First-principles data

With r2SCAN+D3(BJ)-ATM, we obtain for Ba2TiSnO6 in Fm-3m, No. 225 a calculated largest E_g near the Fermi energy of 3.443 eV and a calculated energy gap between occupied and unoccupied states of 3.443 eV.
With rMS-RPBEl, we obtain for ordered AlP0.25As0.5Sb0.25 in I-42m, No. 121 a calculated largest E_g near the Fermi energy of 1.429 eV and a calculated energy gap between occupied and unoccupied states of 1.429 eV.
Calculations on a Sn-for-Si substitution (Sn_Si) in orthorhombic beryllium silicon nitride (1 in 8) with r2SCAN+rVV10 (remark: doubtful: the cell isn't fully relaxed) yield a calculated largest E_g near the Fermi energy of 5.244 eV and a calculated energy gap between occupied and unoccupied states of 5.244 eV.
Calculations on Cd4Zn2S5Te in P3m1, No. 156 with HSE06 hybrid DFT yield a calculated largest E_g near the Fermi energy of 1.165 eV and a calculated energy gap between occupied and unoccupied states of 1.165 eV.
With r2SCAN+rVV10, we obtain for a Pb-for-Sn substitution (Pb_Sn) (site 4 of 4) in Sn4PtS9Se in Cm, No. 8 (25% Pb) a calculated largest E_g near the Fermi energy of 0.822 eV and a calculated energy gap between occupied and unoccupied states of 0.822 eV.
In experiments on Pb2CoTeO6 (P21/c), the ordered moment is 2.43 μB (for Co, at 5 K, by neutron diffraction, on a powder). Calculations on monoclinic Pb2CoTeO6 in C2/m, No. 12 with r2SCAN0 yield a calculated largest E_g near the Fermi energy of 4.245 eV, a calculated energy gap between occupied and unoccupied states of 4.245 eV and a largest on-site spin moment of 2.732 μ_B.
With r2SCAN meta-GGA, we obtain for a neutral Ta interstitial in LuTaO4 in P21/c (48-atom cell) a calculated largest E_g near the Fermi energy of 2.233 eV and a calculated energy gap between occupied and unoccupied states of 0.315 eV.
Calculations on neutral antisite W on the Mo sublattice (W_Mo) in a sheet of ordered W0.5Mo0.5SeTe (36-atom cell) with HSE06 hybrid DFT yield a calculated largest E_g near the Fermi energy of 1.592 eV and a calculated energy gap between occupied and unoccupied states of 1.592 eV.
Calculations on Sn2Ge6Se7Te in Cm with HSE06 hybrid DFT yield a calculated largest E_g near the Fermi energy of 1.013 eV and a calculated energy gap between occupied and unoccupied states of 1.013 eV.
In the lab, undoped MgTe (F-43m) shows a band gap of 3.6 eV. Calculations on a Si-for-Mg substitution (Si_Mg) in NiAs-type magnesium telluride (12.5% Si) with vdW-DF-cx yield a calculated largest E_g near the Fermi energy of 1.136 eV and a calculated energy gap between occupied and unoccupied states of 1.136 eV.
Calculations on neutral Xe in an interstitial position (Xe_i) in LiRuF6 in P312, No. 149 (24-atom cell) with M11 (remark: doubtful) yield a calculated largest E_g near the Fermi energy of 7.678 eV.
Measurements on undoped Li2O (Fm-3m) find a band gap of 8.0 eV. Calculations on a Pd-for-Li substitution (Pd_Li) in alpha-lithium oxide (1 in 32) with WC yield a calculated largest E_g near the Fermi energy of 2.856 eV and a calculated energy gap between occupied and unoccupied states of 0.000 eV.